Computed values

[HSE06] sodium potassium niobate [P4mm, tetragonal], (2,2) superlattice: median energy of optical transitions = 8.181 eV
[CHGNet 0.3.0 (machine-learned potential)] AlInGa2As4 [Pm], 1 + 1 superlattice: V/N = 25 A^3/atom
[r2SCAN] C1 O1 Ti2 [P4/mmm, tetragonal]: D(E) averaged from about 0.4 eV below to about 0.4 eV above EF = 0.452 states/eV per atom
[PBEsol] Co3Ru3Al5Ge [Cmm2], 1 + 1 superlattice: average distance from Ru to its 8 nearest neighbors = 2.547 Å
[LDA] Co4Fe2AlGa [Pmmn], 2 + 2 superlattice: D(E) averaged from about 0.4 eV below to about 0.4 eV above EF = 0.662 states/eV per atom, spin polarisation in the vicinity of the Fermi level = -33.39 %, GH = 104.5 GPa, Hill-averaged Young's modulus = 272.4 GPa, highest spin moment of any atom = 2.658 Bohr magnetons, MAE (positive for easy axis) = 0.000 meV atom⁻¹
[HSE06] Co1 Ni2 Pd1 [R-3m, rhombohedral] (remark: doubtful: the cell isn't fully relaxed): calculated VBM–CBM gap = 0.0 eV
[PET-OMAD-S (machine-learned potential)] wurtzite cadmium(II) sulfide [P63mc, hexagonal]: GH = 16.60 GPa, Hill-averaged Young's modulus = 45.60 GPa, elastic stiffness coefficient c11 = 83.29 GPa, elastic stiffness coefficient c12 = 52.24 GPa, elastic stiffness coefficient c13 = 44.05 GPa, elastic stiffness coefficient c33 = 94.22 GPa; vs measured: shear modulus = 15 GPa, Young's modulus = 42 GPa (hexagonal, polycrystal, 293 K), C11 = 90.7 GPa, C12 = 58.1 GPa (hexagonal, single crystal, constant electric field), C13 = 47.3 GPa (greenockite, single crystal, 298 K), C33 = 91.83 GPa (wurtzite, single crystal, 300 K, adiabatic)
[r2SCAN] C1 N1 Zr2 [Pmmm, orthorhombic], (3,3) superlattice: bulk elastic modulus = 245 GPa